{"formula": "AgClSSr", "sg": "P4/nmm, no. 129", "case": "+2.4% strain along the [001] axis, no transverse cell relaxation", "xc": "LDA", "calculated E_gap [eV]": 0.96}
{"formula": "Cs2Ag2SeTe", "sg": "P-6m2", "case": "on the lattice of Rb2Ag2SeTe", "xc": "LDA", "calculated E_gap [eV]": 0.22}
{"formula": "Au₂CuTa₄", "sg": "Cmmm, no. 65", "case": "same cell size and shape as Ta₄CuNi₂", "xc": "r²SCAN", "calculated E_gap [eV]": 0.00}
{"formula": "V2NbMoC3", "sg": "R3m", "xc": "HSE", "calculated E_gap [eV]": 0.00}
{"formula": "AgAu₂Cu₂", "sg": "C2/c, no. 15", "xc": "LDA (VWN)", "calculated E_gap [eV]": 0.00}
{"formula": "O₄PtSrZn", "sg": "P2/m, no. 10", "xc": "r²SCAN", "calculated E_gap [eV]": 1.87}
{"formula": "Ca3STe2", "sg": "I4/mmm", "case": "on the lattice of Sr3STe2", "xc": "DD-r2SCANH", "calculated E_gap [eV]": 3.38}
{"formula": "KO₂Sc", "sg": "R3m, no. 160", "xc": "HSE", "calculated E_gap [eV]": 5.61}
{"formula": "V3PdAu", "sg": "Fmm2", "xc": "HSE", "calculated E_gap [eV]": 0.00}
{"formula": "FrKAg2Te2", "sg": "P-3m1", "xc": "r²SCAN", "calculated E_gap [eV]": 0.84}
{"formula": "C₂N₂VZr₃", "sg": "P6̄m2, no. 187", "xc": "r2SCAN-L", "calculated E_gap [eV]": 0.00}
{"formula": "Au₂CdSn", "sg": "Fm3̄m, no. 225", "xc": "r2SCAN+rVV10", "calculated E_gap [eV]": 0.00}
{"formula": "Ca₂O₇P₂", "sg": "C2/m, no. 12", "xc": "GGA-PBEsol", "calculated E_gap [eV]": 5.33, "measured": "Ca2O7P2 (phase not stated): optical gap 8.3 eV"}
{"formula": "Li2AgAsS4", "sg": "I-42m", "case": "+4.5% biaxial strain in the (100) plane", "xc": "HLE17", "calculated E_gap [eV]": 1.78}
{"formula": "AuGaS2", "sg": "R-3m", "xc": "r2SCANh", "calculated E_gap [eV]": 1.55}
{"formula": "Al₃NbNiW", "sg": "R3m, no. 160", "xc": "r²SCAN", "calculated E_gap [eV]": 0.00}
{"formula": "BeCl₅CsMg", "sg": "P1, no. 1", "xc": "DD-RSH-CAM", "calculated E_gap [eV]": 9.16}
{"formula": "BGa₂InSb₄", "sg": "Pm, no. 6", "case": "+3% (001) biaxial strain", "xc": "HSE", "calculated E_gap [eV]": 0.00}
{"formula": "CuO", "sg": "Pnma, no. 62", "xc": "HSE06+D3(BJ)", "calculated E_gap [eV]": 0.00}
{"formula": "Sc2SiO2", "sg": "I4/mmm", "xc": "GGA-PBEsol", "calculated E_gap [eV]": 0.00}
{"formula": "Cu₂S₃Sn", "sg": "Cc, no. 9", "xc": "HISS", "calculated E_gap [eV]": 1.41}
{"formula": "GaI₄Na", "sg": "I4̄, no. 82", "xc": "HSE", "calculated E_gap [eV]": 3.94}
{"formula": "TaPd", "sg": "P4/nmm", "case": "-0.8% uniaxial strain along [100]", "xc": "HSE", "calculated E_gap [eV]": 0.00}
{"formula": "TiW3CN3", "sg": "Amm2", "xc": "r²SCAN", "calculated E_gap [eV]": 0.00}
{"formula": "Ba₂CaO₃S₃Zn₃", "sg": "R3, no. 146", "case": "(0001) plane strained biaxially by -4.5%, remaining dimensions unchanged", "xc": "DD-r2SCANH", "calculated E_gap [eV]": 4.99}
{"formula": "GaLiO₂", "sg": "I4̄2d, no. 122", "xc": "DD-r2SCANH", "calculated E_gap [eV]": 6.59, "measured": "GaLiO2 (Pna21): optical gap 5.6 eV (at an unstated temperature, on a sample made by ion exchange)"}
{"formula": "Ag5Li", "sg": "Pmmm", "xc": "GGA-PBEsol", "calculated E_gap [eV]": 0.00}
{"formula": "Cr₂MoN₄V", "sg": "P3m1, no. 156", "case": "+0.8% (0001) biaxial strain", "xc": "HSE", "calculated E_gap [eV]": 0.00}
{"formula": "Cs2SiS3", "sg": "C2/m", "xc": "LDA", "calculated E_gap [eV]": 2.81}
{"formula": "AsScTeY", "sg": "R3m, no. 160", "xc": "HSE", "calculated E_gap [eV]": 0.00}
{"formula": "GeO₈Sn₂Zn₂", "sg": "C2, no. 5", "xc": "HSE", "calculated E_gap [eV]": 3.49}
{"formula": "Ba₂IrNiO₆", "sg": "Fm3̄m, no. 225", "case": "+1% (001) biaxial strain", "xc": "r2SCAN+rVV10", "calculated E_gap [eV]": 0.61}